{"formula": "Co3Ir3WTa", "sg": "Amm2, #38", "xc": "r2SCAN", "atomic volume [A^3/atom]": 13.4}
{"formula": "Cs2GeF2Cl4", "sg": "I4/mmm", "xc": "PBEsol", "atomic volume [A^3/atom]": 27.4}
{"formula": "La2Au4Ga3Sb", "sg": "P-4m2", "case": "neutral Ga-on-La antisite, 30-atom cell", "xc": "vdW-DF2", "near-Fermi-level density of states (DOS, window half-width ≈ 0.4 eV) [states/eV per atom]": 0.491}
{"formula": "Al2Ga4PAs5", "sg": "R3, #146", "case": "Te on the As site (Te_As) (site 2 of 3), 1 in 20", "xc": "r2SCAN", "unit-cell edge length a [Å]": 6.922, "unit-cell edge length c [Å]": 19.70, "average distance from the impurity site to the 4 nearest atoms [Å]": 2.692, "lattice volume change on a per-atom basis [%]": 1.529}
{"formula": "In3SeF7", "sg": "P3m1, #156", "case": "sheet, 2 layers", "xc": "r2SCAN+D4", "remark": "doubtful", "electron affinity χ [eV]": 4.37}
{"formula": "GaAlAsSb", "sg": "Pmm2", "case": "(010) surface, 6.3 Å film", "xc": "HISS", "electron affinity χ [eV]": 4.70}
{"formula": "PtNd", "sg": "Cmcm, #63", "xc": "MS-B86bl", "near-Fermi-level density of states (DOS, window half-width ≈ 0.2 eV) [states/eV per atom]": 0.834, "Fermi velocity averaged over the Fermi surface [10⁵ m/s]": 4.026, "near-EF spin polarization [%]": 31.54, "largest local spin magnetic moment μ_spin [μ_B]": 2.809, "experimental value": "ordered moment 2.34 μB (polycrystal, for Nd, 4.2 K, neutron diffraction)"}
{"formula": "ordered Sn0.5Si1.5GeC", "sg": "Fmm2, #42", "case": "(110) surface plane, 12.3 Å film", "xc": "BEEF-vdW", "ionization energy [eV]": 4.91}